First-principles data

Formula & Space group & measured & Theory & Remark & Volume per atom [Å³/atom] \\
\hline
Cu$_{2}$Ge$_{3}$O$_{8}$ & C2/m & - & SevenNet-l3i5 (machine-learned potential) & not the ground state & 10.8 \\
Ca$_{2}$PdAu & Cmmm & - & hybrid DFT (HSE06) & - & 23.3 \\
Nb$_{6}$CuAs$_{2}$ & P$\bar{6}$2m & - & hybrid DFT (HSE06) & - & 16.6 \\
Al2GaInSe6 & Cm & - & r2SCAN+D3(BJ) & - & 24.4 \\
Sr$_{3}$LiPd$_{3}$ & Cmcm & - & DFT (r2SCAN) & - & 25.4 \\
Cr4FeAl6 & Immm & - & MACE-MPA-0 (machine-learned potential) & not the ground state & 14.1 \\
TiPdIn & P-62m & - & SevenNet-l3i5 (machine-learned potential) & - & 17.8 \\
TaTiWMo5 & P42/mmc & - & MACE-MPA-0 (machine-learned potential) & - & 16.1 \\
Sc3CoAg2 & Cmmm & - & DFT (PBEsol) & - & 17.7 \\
Ta2NiPd3Au2 & C222 & - & SevenNet-0 (machine-learned potential) & - & 15.8 \\
MoGeSi & Fmm2 & - & PET-OMAD-S (machine-learned potential) & - & 14.0 \\
CaIrO3-type MgGeO$_{3}$ & - & MgGeO3 (C2/c): volume 10.88 Å³/atom (293 K, diffraction) & DFT (PBEsol) & - & 9.2 \\
FePtPd$_{6}$Ni$_{8}$ & Cmmm & - & SevenNet-l3i5 (machine-learned potential) & - & 13.1 \\
Cd$_{4}$Zn$_{6}$TeS$_{3}$Se$_{6}$ & Pm & - & DFT (r2SCAN) & - & 24.6 \\
Ga5N2P2Sb & R3m & - & DFT (r2SCAN) & - & 18.0 \\
GdScCu$_{8}$Ga$_{2}$ & P$\bar{4}$m2 & - & DFT (r2SCAN) & - & 14.2 \\
Na2BeGeCl6 & R3 & - & MACE-MPA-0 (machine-learned potential) & - & 27.1 \\
Pd$_{2}$Mn$_{2}$PtNi$_{2}$ & Amm2 & - & MACE-MPA-0 (machine-learned potential) & not the ground state & 13.9 \\
Ir$_{2}$In$_{3}$ & P$\bar{3}$m1 & - & DFT (LDA) & - & 19.0 \\
MgY$_{3}$Ir$_{2}$ & P4/mmm & - & PET-MAD-S 1.6 (machine-learned potential) & - & 22.6 \\
Ag$_{2}$SnS$_{2}$Te & Cmc2$_{1}$ & - & PET-OMAD-S+D3(BJ) (machine-learned potential) & - & 25.3 \\
Sn3SiO8 & C222 & - & DFT (r2SCAN) & - & 12.2 \\
Li$_{4}$Rh$_{2}$AlGa & P$\bar{4}$m2 & - & DFT (PBEsol) & - & 13.2 \\
ZnP2 & Pna21 & ZnP2 (P41212): volume 19.99 Å³/atom (diffraction) & MACE-MPA-0 (machine-learned potential) & - & 20.0 \\